Computed values

crystal, symmetry, system, method, remark, result, experimental value
SrCuTe2, "Cmcm, orthorhombic", -, DFT (r2SCAN), -, volume per atom 32.5 Å³ per atom, -
Pd6MnNiS8, "P2/m, monoclinic", -0.5% uniaxial strain along [100], BEEF-vdW, -, net magnetic moment μ 0.23 μB per atom, -
Mo3Rh4Co, "Cmm2, orthorhombic", -, MACE-MPA-0 (machine-learned potential), -, K0 232 GPa, -
Cu4Ge2TeSSe4, Cm, -, EV93, -, theoretical electronic band gap 0.22 eV, -
C14H16Cl2N2O6, P-1, +1.2% biaxial strain in the (100) plane, PET-MAD-S 1.6+D3(BJ) (machine-learned potential), -, volume per atom 9.7 Å³ per atom, "unstrained C14H16Cl2N2O6 (P-1): volume = 9.91 Å³/atom (180 K, diffraction)"
ordered Cd0.25Zn0.75O, "R-3m, rhombohedral", -, SevenNet-0+D3(BJ) (machine-learned potential), -, K0 176 GPa, -
FeNiAs, "P-62m, hexagonal", -, DFT (PBEsol), not the ground state, theoretical electronic band gap 0.00 eV, -
ordered Hf0.5Ti0.5Au, "C2/m, monoclinic", +2.4% uniaxial strain along [100], DFT (r2SCAN), -, volume per atom 18.3 Å³ per atom, -